First-principles data

Sc4Co3Zn (P4/mmm) by r²SCAN → cell volume per atom 16.4 A^3/atom
Zr4AuN2 (Cmcm) by r²SCAN → cell volume per atom 16.0 A^3/atom
Sc3MgFe8 (R3m) by r²SCAN → cell volume per atom 14.6 A^3/atom
K2Ca2US6 (C2/m) by r2SCAN+rVV10 → cell volume per atom 27.6 A^3/atom
Pd5S2 (C2/c) by r²SCAN → cell volume per atom 15.2 A^3/atom
RaMg2(AsO4)2 (R-3) by r²SCAN → cell volume per atom 13.5 A^3/atom
Gd5C6Cl3 (C2/m) by r²SCAN → cell volume per atom 18.6 A^3/atom
NaCuHfSe2S (Cmcm) by r²SCAN → cell volume per atom 20.8 A^3/atom
Ca6Ag3Sn5 (Cm) by r²SCAN → cell volume per atom 27.6 A^3/atom
K2AgIn3Se6 (C2/c) by r2SCAN+rVV10 → cell volume per atom 29.9 A^3/atom; vs measured: volume = 29.69 Å³/atom (293 K, diffraction)
Rh2CoGa (Fm-3m) by r²SCAN → cell volume per atom 13.1 A^3/atom
Mn3Co (P4/mmm) by r²SCAN → cell volume per atom 12.9 A^3/atom
Eu(OH)I (C2/m) by r²SCAN → cell volume per atom 23.1 A^3/atom
TlCu2AsCl6 (R-3) by r2SCAN+rVV10 → cell volume per atom 25.7 A^3/atom
C24H32CuN4O6 (P-1) by r2SCAN+rVV10 → cell volume per atom 8.8 A^3/atom
Ba2CaPd (Pnna) by r²SCAN → cell volume per atom 45.7 A^3/atom